Crystal; Symmetry; System; measured; Theory; Remark; Result
defect chalcopyrite In2CdTe4; -; at 1 GPa; In2CdTe4 (I-4) at ambient pressure: thermal conductivity 1.2 W/(m K) (300 K); PET-MAD-S 1.6 (machine-learned potential); -; "mean lattice thermal conductivity at 300 K 2.880 W/(m K); lattice thermal conductivity across the c axis at 300 K 2.763 W/(m K); lattice thermal conductivity along the c axis at 300 K 3.114 W/(m K); mean lattice thermal conductivity at 300 K with a single isotope of each element 2.916 W/(m K)"
SnAu2GeBr6; R-3; -; -; r2SCAN; doubtful: the cell's symmetry or starting geometry may have kept it from a lower structure; volume 30.6 Å³/atom
Cu2BaO2; I41/amd; -; -; PBEsol; doubtful; static permittivity 16.4
K2NaF3; I4/mmm; -; -; TM; -; volume 16.7 Å³/atom